Simulation summary

Ta₃Li₂ in I4/mmm, #139, in the unit cell of Ta₃Cu₂ by PBEsol => density of states within about 0.2 eV of the Fermi energy 0.613 states/eV per atom
AgAlP₂Se₅S in P1, #1 by SevenNet-0+D3(BJ) (machine-learned potential) => mean atomic volume 22.1 Å³/atom
PtRhCuAl₃ in I4/mmm, #139 by HSE06 => calculated E_gap 0.00 eV
Ti₄AgZn in P4/mmm, #123 by HSE03 => calculated E_gap 0.00 eV
Ag₂CuSiTe₄ in I4̄2m, #121 by PBEsol (remark: without LO-TO splitting) => highest-frequency Γ mode without LO–TO splitting 319 1/cm
Li2VI3F in Immm by HSE06 => mass density 4.121 g/cm3, mean nearest-neighbour distance 2.575 Å, unit-cell edge length a 4.079 Å, b-axis length 5.698 Å, c lattice constant 16.11 Å, ⟨dNN⟩ (Li site, 7-fold coordination) 3.319 Å
SOCl₂ (thionyl chloride) in P2₁/m, #11 by SevenNet-l3i5+D3(BJ) (machine-learned potential) => ΔHf -0.71 eV atom⁻¹
Cu₃AsS₄ in P4̄3m, #215, +1% (111) biaxial strain by HSE06 => strain energy per atom 1.705 meV/atom, avg. in-plane stress (+ = tension) 1.414 GPa
ScGaZnO₄ in R3m, #160, +0.75% (0001) biaxial strain by rVV10 => strain energy per atom 0.960 meV/atom, avg. in-plane stress (+ = tension) 2.038 GPa
Ag₂HgSiSeTe₃ in Cm, #8 by HSE06 => mean atomic volume 30.3 Å³/atom
AgInS₂O₈ in C2/m, #12 by mBEEF => ΔHf -1.55 eV atom⁻¹
MgHgSe₂ in P3m1, #156 by HSE06 => mean atomic volume 27.9 Å³/atom
PtS₂O₈ in C2/m, #12 by SCAN+rVV10 (remark: doubtful: it relaxed to a cell whose proportions differ from the given one's by over 8%) => mean atomic volume 12.6 Å³/atom
LiBaP in P4/nmm by HSE06 => calculated E_gap 0.86 eV
wurtzite GaP in P63mc, -1.5% biaxial strain in the (11-20) plane by HSE06 => calculated direct gap Eg,dir 2.060 eV [measured: GaP (P63mc): band gap = 2.19 eV (nanostructure, film, 10 K, photoluminescence excitation)]
H₃OCl in R3m, #160 by DD-RSH-CAM => calculated direct gap Eg,dir 9.315 eV
γ-copper(I) iodide, external pressure of 2 GPa by PBEsol => unit-cell edge length a 5.855 Å, mass density 6.303 g/cm3, mean nearest-neighbour distance 2.535 Å, shortest bond length from I to its first coordination sphere 2.535 Å, first-shell I bond distance (max.) 2.535 Å [measured: CuI (marshite, F-43m) at ambient pressure: a = 6.059 Å, density = 5.67 g/cm³]
MgIrP in P-6m2 by PBEsol => softest optical mode frequency at q = 0 (negative if unstable) 171.7 1/cm
AlBiSe₃ in C2/m, #12 by rVV10 => ΔHf -0.43 eV atom⁻¹
HfSe2Br2 in C2/m by HSE06+D3(BJ) (remark: doubtful) => reciprocal of the direction-averaged inverse hole effective mass 1.172 m0
Mo₂N (dimolybdenum nitride) in R3̄m, #166, external pressure of 8 GPa by r²SCAN (remark: without LO-TO splitting) => highest-frequency Γ mode without LO–TO splitting 651 1/cm
In₈P₇As in P3m1, #156 by PET-OMat-S (machine-learned potential) => bulk modulus B0 56 GPa
NaSr₂LaSe₄ in P2/m, #10 by PBEsol => mean atomic volume 28.6 Å³/atom
CuIrS₂ in P2₁/m, #11 by r²SCAN => calculated E_gap 1.13 eV
Cd₃Be₃S₂Se₄ in P3m1, #156 by vdW-DF3-opt1 => ΔHf -0.68 eV atom⁻¹
CaYC₄ in Cmmm, #65 by optB88-vdW (remark: without LO-TO splitting) => highest-frequency Γ mode without LO–TO splitting 1766 1/cm
delafossite copper gallium oxide in R3̄m, #166 by PET-OMAD-S (machine-learned potential) => shear modulus (VRH average) 55.63 GPa, Young's modulus E in the Hill approximation 149.8 GPa, elastic constant C11 234.8 GPa, elastic constant C12 87.73 GPa, elastic constant C13 102.3 GPa, elastic constant C33 487.4 GPa
zircon-type LuVO4 in I41/amd by r²SCAN (remark: without LO-TO splitting) => highest-frequency Γ mode without LO–TO splitting 922 1/cm [measured: highest zone-centre phonon = 901 cm⁻¹ (Raman)]
Sb₃GaAlN₅ in R3m, #160 by PET-OMat-S (machine-learned potential) => ΔHf 0.12 eV atom⁻¹
Sr₄ZnIn in P4/mmm, #123 by MS0 => density of states within about 0.2 eV of the Fermi energy 0.813 states/eV per atom
Zr2Ti2GeSi in P4mm by vdW-DF-cx => mean atomic volume 17.6 Å³/atom
B₃GaN₄ in P3m1, #156 by HISS => mean atomic volume 7.0 Å³/atom